Simulation summary

Calculations on lead iron tantalate (Pb$_{2}$FeTaO$_{6}$) (P4/mmm) with GGA-PBEsol (remark: not the ground state) yield a lowest zone-center optical phonon frequency (negative if imaginary) of -43.78 cm^-1.
With r²SCAN, we obtain for HfZr$_{2}$TiO$_{8}$ (Cm) (-2.4% uniaxial strain along [100]) a V/N of 13.4 A^3/atom.
With GGA-PBE, we obtain for zinc blende ZnSe (-2.25% biaxial strain in the (110) plane, other dimensions held) a calculated energy gap of 1.28 eV. When unstrained ZnSe (F-43m) is measured, the band gap is 2.8 eV (bulk).
With LDA, we obtain for In$_{2}$Al$_{2}$S$_{3}$Se (Pm) (+1.5% biaxial strain in the (010) plane, other dimensions held) an effective mass of electrons of 0.35 m_0.
With GGA-PBE, we obtain for HfTiSi$_{2}$ (P2$_{1}$/m) a minimum first-shell coordination distance d$_{min}$ of Ti of 2.604 Å and a maximum first-shell bond length around titanium of 2.842 Å.
With GGA-PBE, we obtain for In$_{3}$GaBi$_{4}$ (Cm) (on the lattice of In3GaSb4) (remark: doubtful) a N(E) within ~0.2 eV of E$_{F}$ of 0.075 states/eV per atom.
Calculations on ScGaZnO4 (R3m) (-4.5% uniaxial strain along [11-20]) with PET-OMat-S (machine-learned potential) yield a V/N of 11.5 A^3/atom.
With PW91, we obtain for LaYLuScO$_{6}$ (R3) a heat of formation of -3.55 eV per atom.
With LDA, we obtain for nickel selenide (NiSe) (P4$_{2}$/mmc) (-3% uniaxial strain along [001]) a ⟨v$_{F}$⟩ of 2.369 10⁵ m/s.
With GGA-PBE, we obtain for sodium zinc orthosilicate (Na$_{2}$ZnSiO$_{4}$) (Pc) (+1.2% biaxial strain in the (001) plane) a strain energy of 0.869 meV per atom and a mean in-plane normal stress in the tension-positive convention of 1.038 GPa.
Calculations on Fe$_{6}$TeSe$_{5}$ (R3) (at 2 GPa) with r²SCAN yield a V/N of 17.8 A^3/atom.
With PET-OMat-S (machine-learned potential), we obtain for Pd$_{2}$NiSi$_{6}$ (I4/mmm) a lowest zone-center optical phonon frequency (negative if imaginary) of 64.27 cm^-1.
With LDA, we obtain for triiron silicide (Fe$_{3}$Si) (Pm$\bar{3}$n) a magnetic moment per atom of 1.48 μB per atom. Experimentally, Fe3Si (D0_3, Fm-3m) has a saturation moment per atom of 1.27 μB (6.5 K, bulk, prepared at 800 C).
Calculations on a two-dimensional crystal of CoBrCl (+1.5% biaxial strain in its plane) with MACE-MPA-0 (machine-learned potential) yield a lowest zone-center optical phonon frequency (negative if imaginary) of 70.15 cm^-1.
With GGA-PBEsol, we obtain for BaPbSn$_{2}$O$_{6}$ (P4/mmm) an effective mass of electrons of 0.22 m_0.
Calculations on Zr$_{3}$GeO$_{8}$ (I$\bar{4}$2m) (+1.6% biaxial strain in the (001) plane) with PET-OMat-S+D3(BJ) (machine-learned potential) yield a V/N of 11.3 A^3/atom. In the lab, unstrained Zr3GeO8 (I-42m) shows a volume of 10.91 Å³/atom (diffraction).
With PET-OMat-S (machine-learned potential), we obtain for ZrSi$_{2}$C$_{2}$Sn (P3m1) (remark: without LO-TO splitting) a top zone-centre optical mode of 864 cm^-1.
With optB88-vdW, we obtain for ScCd (Pm$\bar{3}$m) (on the lattice of ScAg) a calculated energy gap of 0.00 eV.
Calculations on bcc iron (Im$\bar{3}$m) with GGA-PBE yield a N(E) within ~0.2 eV of E$_{F}$ of 0.964 states/eV per atom, a ⟨v$_{F}$⟩ of 3.931 10⁵ m/s, a spin polarization near the Fermi level of 47.49 %, a G$_{VRH}$ of 87.90 GPa, an E$_{Hill}$ of 228.9 GPa and a C$_{11}$ of 276.2 GPa. Measurements on it find a shear modulus of 81 GPa (industrial pure iron), a Young's modulus of 206 GPa (293 K) and a C11 of 226 GPa (α, 298 K).
Calculations on Y$_{3}$Si$_{6}$N$_{11}$ (P4bm) (-1.5% biaxial strain in the (110) plane) with HSE06@PBE yield a calculated E$_{g}$^dir of 4.581 eV.
With PBE+D3(BJ), we obtain for TiPBr (P3m1) a V/N of 20.7 A^3/atom.
Calculations on zinc-blende AlP (F-43m) (+2.4% biaxial strain in the (110) plane) with rSCAN (remark: without LO-TO splitting) yield a top zone-centre optical mode of 428 cm^-1. Measurements on unstrained AlP (zincblende, F-43m) find a zone-centre TO phonon of 54.5 meV.
Calculations on CoNi3Si8 (C2/m) (+1% uniaxial strain along [010]) with LDA yield a N(E) within ~0.4 eV of E$_{F}$ of 0.203 states/eV per atom.
With PET-OMat-S (machine-learned potential), we obtain for BTaC2 (P3m1) a lowest zone-center optical phonon frequency (negative if imaginary) of -330.4 cm^-1.